Calculated properties

According to Stillinger-Weber (force field), Cd5Se4Te (space group No. 160) has an atomic volume of 28.9 Å³/atom. According to PET-OMAD-S (machine-learned potential), InGaSb2 (space group No. 156) has an atomic volume of 31.5 Å³/atom. According to HSE, Hf2Si (space group I4/mcm) has an atomic volume of 18.7 Å³/atom. According to SCAN, AlNbO4 (space group Cmmm) (+3% uniaxial strain along [100]) has an atomic volume of 10.5 Å³/atom. According to GGA-PBEsol, In5As4Sb (space group No. 44) has an atomic volume of 29.4 Å³/atom. At the GGA-PBEsol level, kotulskite (PdTe) (space group P63/mmc) shows an atomic volume of 21.0 Å³/atom. In the lab, it shows a volume of 21.17 Å³/atom (diffraction). According to rVV10, CaGe3S4 (space group No. 6) (-2.4% biaxial strain in the (010) plane) has an atomic volume of 21.7 Å³/atom. At the PET-OMAD-S (machine-learned potential) level, SiC (space group No. 156) shows an atomic volume of 10.3 Å³/atom. As measured, SiC (R3m) has a volume of 10.33 Å³/atom (diffraction). At the AFQMC level, zinc-blende SrO (space group F-43m) shows an atomic volume of 21.8 Å³/atom. In experiments on SrO (Fm-3m), the volume is 17.18 Å³/atom (diffraction). According to HSE, SiS2 (space group No. 33) (+0.75% biaxial strain in the (001) plane) has an atomic volume of 22.7 Å³/atom. Experimentally, unstrained SiS2 (I-42d) has a volume of 21.34 Å³/atom (diffraction). According to HISS, W5Ag (space group No. 65) (-2% biaxial strain in the (001) plane) has an atomic volume of 15.6 Å³/atom. According to GGA-PBEsol, YZrNi4Ga2 (space group No. 187) has an atomic volume of 14.9 Å³/atom. According to PET-MAD-S 1.6 (machine-learned potential), Al2WMo (space group No. 225) has an atomic volume of 15.0 Å³/atom. At the GGA-PBEsol level, Sc2GaN3 (space group No. 10) shows an atomic volume of 10.7 Å³/atom. According to PET-OMat-S (machine-learned potential), CdAlAsSe (space group R3m) has an atomic volume of 26.2 Å³/atom. At the r2SCAN+D3(BJ) level, SnSiSe4 (space group No. 2) shows an atomic volume of 24.0 Å³/atom. According to HSE06+D3, ClF (space group No. 14) (at 1.5 GPa) has an atomic volume of 18.4 Å³/atom. At the r²SCAN level, CdZn2In2O6 (space group R3m) shows an atomic volume of 13.4 Å³/atom. At the r²SCAN level, K2BaW2O8 (space group No. 166) shows an atomic volume of 17.3 Å³/atom. At the r2SCAN-L level, MgCdZnO3 (space group No. 156) (-0.75% uniaxial strain along [1-100]) shows an atomic volume of 13.3 Å³/atom. At the PET-MAD-S 1.6 (machine-learned potential) level, Ba2BiTaO6 (space group R-3) (at 10 GPa) shows an atomic volume of 14.7 Å³/atom. At the GFN1-xTB (tight binding) level, NbMoS4 (space group No. 38) (remark: doubtful: it relaxed to a cell whose proportions differ from the given one's by over 8%) shows an atomic volume of 16.7 Å³/atom. According to optB88-vdW, YScTe (space group P4/nmm) has an atomic volume of 25.3 Å³/atom. According to r²SCAN, LaNi2P2 (space group No. 139) (+2% biaxial strain in the (001) plane) has an atomic volume of 15.7 Å³/atom. Experiment gives unstrained LaNi2P2 (I4/mmm) a volume of 15.47 Å³/atom (diffraction).